First-principles data

Q: What does r2SCAN give for the (11-20) surface of InSiO3 (P-31m) (7.1 Å film)?
A: The surface energy γ is 1.04 J/m2.

Q: What does r2SCAN give for Se$_{Cl}$ in ReCl$_2$Br$_2$ (#71) (substituted fraction x = 1/12)?
A: The calculated gap between the highest occupied and lowest unoccupied levels is 0.177 eV.

Task: estimate the PBEsol result for Va$_{U}^{0}$ in Ba$_2$UCoS$_6$ (#225) (pure-element reservoirs, 40-atom supercell).
Answer: defect formation enthalpy ΔH$_f$ 6.07 eV

Q: What does r2SCAN give for Hf3O (P6322)?
A: The ρ is 13.48 g cm⁻³, the mean NN distance is 2.238 Å, the a-axis length is 5.555 Å, the cell length c is 5.083 Å and the mean bond length at the Hf site for 2-fold coordination is 2.238 Å.

Q: What does PBEsol give for Ag$_6$Au$_2$Al (#71)?
A: The calculated VBM–CBM gap is 0.00 eV.

Task: estimate the PBEsol result for the (110) surface of GaAl$_2$P$_3$ (#20) (slab thickness = 15.5 Å).
Answer: surface energy γ 1.56 J/m2

Q: What does HSE06+D3 give for InSiTe$_3$ (#12)?
A: The calculated VBM–CBM gap is 1.17 eV.

Q: What does PBEsol give for a neutral Al vacancy in LaPt3Al2 (P6/mmm) (36-atom cell)?
A: The electronic DOS in a window of about ±0.4 eV centered on the Fermi energy is 0.395 states/eV per atom.

Task: estimate the HSE06 result for the (11$\bar{2}$0) surface of BiInO$_3$ (#161) (slab thickness = 11.7 Å).
Answer: calculated lowest direct bandgap 3.698 eV

Q: What does r2SCAN give for a neutral Mg vacancy in MgPb2SnTe4 (P2/m) (32-atom cell)?
A: The average nearest-neighbor outward relaxation at the defect site is 0.110 Å and the displacement d$_{max}$ of the most displaced host atom is 0.140 Å.

Task: estimate the PET-OMAD-S (machine-learned potential) result for a neutral Ir vacancy in Zr2Ir (I4/mcm) (24-atom cell, Zr-rich).
Answer: defect formation enthalpy ΔH$_f$ 1.03 eV

Task: estimate the vdW-DF-cx result for CuB2SnO6 (P-1).
Answer: calculated max. energy gap near E$_F$ 1.875 eV and calculated gap between the highest occupied and lowest unoccupied levels 0.309 eV

Q: What does LDA give for In$_{Si}$ in Cd$_4$SiSe$_6$ (#9) (substituted fraction x = 1/4) (remark: doubtful)?
A: The M$_{tot}$ per cell is 0.249 μB and the maximum atom-resolved spin moment is 0.102 μB.

Q: What does HLE16 give for the (100) surface of RuAl2 (Fddd) (5.9 Å film)?
A: The vacuum work function is 5.00 eV.

Task: estimate the HSE06 result for a thin film exposing the (110) face of Sr$_3$CaZn$_2$ (thickness t ≈ 8 Å).
Answer: electronic DOS in a window of about ±0.2 eV centered on the Fermi energy 0.803 states/eV per atom

Q: What does r2SCAN give for SrMg$_3$SnN$_4$ (#8)?
A: The a-axis length is 12.08 Å, the b-axis lattice constant is 3.454 Å, the cell length c is 8.525 Å, the ρ is 4.383 g cm⁻³, the mean NN distance is 2.122 Å and the ∠(a, c) of the conventional cell is 134.4 degrees.

Q: What does r2SCAN give for Va$_{Ti}^{0}$ in a sheet of Ti$_2$CF$_2$ (45-site supercell)?
A: The thickness excluding van der Waals radii is 4.856 Å, the average nearest-neighbor outward relaxation at the defect site is 0.158 Å and the displacement d$_{max}$ of the most displaced host atom is 0.299 Å.

Task: estimate the HSE06 result for the (100) surface of Sc2RuZn4 (P4/nmm) (16.7 Å film).
Answer: electronic DOS in a window of about ±0.2 eV centered on the Fermi energy 0.159 states/eV per atom

Q: What does MS-PBEl give for the (100) surface of HfTaAg (P4/nmm) (13.5 Å film)?
A: The electronic DOS in a window of about ±0.2 eV centered on the Fermi energy is 0.912 states/eV per atom.

Q: What does PBEsol give for Zn$_{Si}$ in beta-Y$_2$Si$_2$O$_7$ (substituted fraction x = 1/6)?
A: The M$_{tot}$ per cell is 2 μB and the maximum atom-resolved spin moment is 0.364 μB.

Q: What does rev-vdW-DF2 give for a sheet of alpha-MgCl2 (R-3m) (4 layers)?
A: The calculated VBM–CBM gap is 5.50 eV.
When bulk MgCl2 (R-3m) is measured, the band gap is 9.2 eV.

Task: estimate the HSE06 result for Ir$_4$Ni$_2$Pd$_3$ (#71).
Answer: calculated VBM–CBM gap 0.00 eV

Task: estimate the SCAN+rVV10 result for Va$_{In}^{0}$ (site 2 of 2) in CdIn$_2$Se$_4$ (#121) (pure-element reservoirs, 28-atom supercell) (remark: doubtful: it includes the strain energy of another functional's geometry).
Answer: defect formation enthalpy ΔH$_f$ 4.09 eV

Q: What does PBEsol give for Pd$_2$AsTe (#187)?
A: The calculated VBM–CBM gap is 0.00 eV.

Task: estimate the MACE-MPA-0 (machine-learned potential) result for the (110) surface of BaSrIn (#216) (slab thickness = 8.6 Å).
Answer: surface energy γ 0.32 J/m2

Task: estimate the HSE06 result for the (100) surface of Pd3Au (I4/mmm) (7.9 Å film).
Answer: electronic DOS in a window of about ±0.2 eV centered on the Fermi energy 0.757 states/eV per atom

Q: What does r2SCAN+rVV10 give for Be substituting for In in AgInTe2 (I-42d) (1 in 8)?
A: The calculated max. energy gap near E$_F$ is 0.732 eV and the calculated gap between the highest occupied and lowest unoccupied levels is 0.000 eV.
Experimentally, undoped AgInTe2 (I-42d) has a band gap of 1.04 eV.

Q: What does r2SCAN+rVV10 give for Cl substituting for S in TlCuS (P4/nmm) (1 in 8)?
A: The ΔE$_{sub}$ is 0.01 eV.

Task: estimate the HSE06 result for the (100) surface of CaPdAgSi$_2$ (#119) (slab thickness = 10.5 Å) (remark: doubtful: it includes the strain energy of another functional's geometry).
Answer: surface energy γ 1.12 J/m2

Task: estimate the HSE06 result for a two-dimensional (2D) nanosheet of Si$_2$Se.
Answer: a-axis length 3.599 Å, b-axis lattice constant 3.923 Å and thickness excluding van der Waals radii 6.987 Å

Task: estimate the HSE06 result for the (010) surface of Cs$_2$OsO$_2$F$_4$ (#12) (slab thickness = 12.6 Å).
Answer: calculated lowest direct bandgap 2.783 eV

Q: What does TASK give for the (010) surface of Ga$_5$AlN$_3$Sb$_3$ (#8) (slab thickness = 16.7 Å)?
A: The IP is 4.77 eV.